DFT results

Within DFT (PBEsol), dolomite C2CaMgO6 [No. 148] is found to have a volume of 10.6 Å³/atom. Experiment gives it a volume of 10.67 Å³/atom (297 K, diffraction).

the Ca-Pd-Ag-Sn compound CaPdAgSn2 [No. 5] was studied in DFT (r2SCAN), where its volume equals 23.9 Å³/atom.

SSe7Sn3Ta [No. 156] ((0001) plane strained biaxially by +1%) was studied in HSE06+D3(BJ), where its volume equals 23.4 Å³/atom.

ordered WSe0.25Te1.75 [No. 6] was studied in rev-vdW-DF2, where its volume equals 24.9 Å³/atom.

rock-salt InTe was studied in MACE-MPA-0 (machine-learned potential), where its volume equals 31.2 Å³/atom. As measured, it has a volume of 29.22 Å³/atom (diffraction).

the titanium sulfide TiS3 [No. 63] was studied in rev-vdW-DF2, where its volume equals 18.6 Å³/atom. In experiments on TiS3 (P21/m), the volume is 18.12 Å³/atom (293 K, diffraction).

the Fe-Co compound Fe3Co2 [No. 164] was studied in EAM (force field), where its volume equals 13.3 Å³/atom.

the Zr-Nb-Mn compound ZrNb2Mn [No. 123] was studied in DFT (PBEsol), where its volume equals 16.8 Å³/atom.

the hafnium selenide Hf2Se [No. 194] was studied in DFT (r2SCAN), where its volume equals 20.9 Å³/atom.

Within DFT (PBEsol), orthorhombic IrSi (ε_[010] = +1.5%, uniaxial) is found to have a volume of 14.1 Å³/atom. When unstrained IrSi (Pnma) is measured, the volume is 13.99 Å³/atom (diffraction).

C4H12Al2B12Cl12 [P21/c] (at 1 GPa) was studied in r2SCAN+D4, where its volume equals 14.2 Å³/atom. In experiments on C4H12Al2B12Cl12 (P21/c) at ambient pressure, the volume is 15.47 Å³/atom (100 K, diffraction).

ordered BaZnSe1.5S0.5 [No. 6] was studied in DFT (r2SCAN), where its volume equals 34.5 Å³/atom.

the Gd-Au-In compound Gd2Au2In [No. 127] was studied in DFT (PBEsol), where its volume equals 23.3 Å³/atom.

GeO2 [C2/m] was studied in DFT (r2SCAN), where its volume equals 21.5 Å³/atom. As measured, GeO2 (P42/mnm) has a volume of 9.26 Å³/atom (diffraction).

the cobalt platinum palladium silicide CoPt2PdSi4 [No. 6] was studied in DFT (PBEsol), where its volume equals 13.9 Å³/atom.

Within MACE-MPA-0 (machine-learned potential), Ni2O4Si spinel is found to have a volume of 9.6 Å³/atom. Measurements on it find a volume of 9.30 Å³/atom (293 K, diffraction).

Cs2F6Si [No. 225] ((111) plane strained biaxially by -2%) was studied in DFT (PBEsol), where its volume equals 18.9 Å³/atom. In the lab, unstrained Cs2F6Si (Fm-3m) shows a volume of 19.52 Å³/atom (diffraction).

AgC2N2Na [No. 166] was studied in DFT (PBEsol), where its volume equals 17.1 Å³/atom. In experiments on AgC2N2Na (C2/c), the volume is 17.61 Å³/atom (diffraction).

Within PET-OMat-S (machine-learned potential), the Ta-Mo compound Ta7Mo [No. 166] is found to have a volume of 17.9 Å³/atom.

thoreaulite (O6SnTa2) (at a pressure of 10 GPa) was studied in DFT (PBEsol), where its volume equals 11.9 Å³/atom. As measured, O6SnTa2 (Cc) at ambient pressure has a volume of 12.85 Å³/atom (diffraction).

the calcium hafnium nitride CaHfN2 [No. 166] (P2/m site ordering) was studied in PET-OMat-S (machine-learned potential), where its volume equals 13.1 Å³/atom.

Within hybrid DFT (HSE06), Cd3HgSeS3 [Amm2] is found to have a volume of 26.5 Å³/atom.

BaAl2Zr2O8 [P-3] was studied in SevenNet-l3i5 (machine-learned potential), where its volume equals 18.4 Å³/atom.

Within EAM (force field), MoPt4Ni3 [I4/mmm] (at 3 GPa) is found to have a volume of 13.2 Å³/atom.

MAX-phase GaNTi2 (ε_[0001] = +1.5%, uniaxial) was studied in hybrid DFT (HSE06), where its volume equals 12.9 Å³/atom.

Within rev-vdW-DF2, the tantalum tungsten niobium selenide Ta2WNbSe8 [No. 187] is found to have a volume of 21.8 Å³/atom.

TaPd [P4/nmm] was studied in EAM (force field) (remark: doubtful: it relaxed to a cell whose proportions differ from the given one's by over 8%), where its volume equals 17.1 Å³/atom.

Within DFT (PBEsol), the Ti-Ir-Cu compound Ti3Ir2Cu [No. 164] is found to have a volume of 14.4 Å³/atom.

MoBiF6 [R-3] was studied in MACE-MPA-0 (machine-learned potential), where its volume equals 18.0 Å³/atom.

Within vdW-DF-cx, the calcium lead chloride Ca2PbCl6 [No. 162] ((0001) plane strained biaxially by +0.75%) is found to have a volume of 28.9 Å³/atom.

Within MS1, rhombohedral GaLaO3 [No. 167] (at a pressure of 3 GPa) is found to have a volume of 11.7 Å³/atom. Experiment gives GaLaO3 (R-3c) at ambient pressure a volume of 11.91 Å³/atom (diffraction).

Al3CNP2Si [No. 6] was studied in MACE-MPA-0 (machine-learned potential), where its volume equals 14.7 Å³/atom.